Co2NiPtGe2Si2 [No. 25], periodic 1/1 multilayer by PBEsol => V/N 12.6 Å³ per atom
CsTlCl3 [Fm-3m] by PET-OMAD-S (machine-learned potential) => V/N 33.6 Å³ per atom
ordered Hg0.5Zn0.5Se0.5Te0.25S0.25 [No. 156], periodic 1/1 multilayer by r²SCAN => V/N 26.5 Å³ per atom
Mn2SbAs [P-6m2], 1 + 1 superlattice by MACE-MPA-0 (machine-learned potential) => V/N 18.2 Å³ per atom
Y2Ag2MgSn [P3m1], 2 + 2 superlattice by PBE => V/N 23.8 Å³ per atom
Cs2CdPbBr6 [P4/mmm], 1 + 1 superlattice by PET-OMAD-S (machine-learned potential) => V/N 36.8 Å³ per atom
NiPdGeSi [Pm], 1 + 1 superlattice by WC => V/N 14.1 Å³ per atom
BaSrZn2N2F2 [P4mm], 1 + 1 superlattice by PBE => V/N 15.6 Å³ per atom
Cu3TeSe [No. 6], periodic 2/2 multilayer by PET-OMat-S (machine-learned potential) => V/N 18.4 Å³ per atom
TiCoPtCu [No. 47] by SevenNet-l3i5 (machine-learned potential) => V/N 13.4 Å³ per atom
TaNbN2 [P-3m1] by SevenNet-0 (machine-learned potential) => V/N 10.8 Å³ per atom
In2Ga4AsPSb4 [No. 156], periodic 2/2 multilayer by PET-MAD-S 1.6 (machine-learned potential) => V/N 28.2 Å³ per atom
ordered In0.5Al0.25Ga0.25P0.5As0.5 [No. 6], periodic 3/3 multilayer by LDA => V/N 23.8 Å³ per atom
Si6GeCSn4 [No. 6], periodic 1/1 multilayer by revPBE => V/N 23.5 Å³ per atom
Cd2AsH [No. 123] by PBEsol => V/N 17.9 Å³ per atom
cubic SrSnO3 [No. 221] by PBE => V/N 13.9 Å³ per atom [measured: SrSnO3 (Pnma): volume 13.07 Å³/atom (diffraction)]
diamond-cubic Ge [No. 227] by PBEsol => V/N 22.8 Å³ per atom [measured: volume 22.64 Å³/atom (298 K, diffraction)]
ordered Si0.5Ge0.5 [No. 51], periodic 2/2 multilayer by GFN1-xTB (tight binding) => V/N 23.1 Å³ per atom
VCrMo2N4 [No. 164], periodic 1/1 multilayer by PBE (remark: doubtful) => V/N 9.3 Å³ per atom
cubic HfO2 [No. 225] by MACE-MPA-0+D3(BJ) (machine-learned potential) => V/N 10.7 Å³ per atom [measured: volume 11.15 Å³/atom (diffraction)]
HfBiZn [No. 123], periodic 1/1 multilayer by PET-OMat-S (machine-learned potential) (remark: doubtful: it relaxed to a cell whose proportions differ from the given one's by over 8%) => V/N 23.8 Å³ per atom
BaPbSn2O6 [P4/mmm] by PBEsol => V/N 13.8 Å³ per atom
CeHfO4 [No. 129], periodic 2/2 multilayer by MACE-MPA-0+D3(BJ) (machine-learned potential) => V/N 12.0 Å³ per atom
chalcopyrite MgGeAs2 by PBE => V/N 25.5 Å³ per atom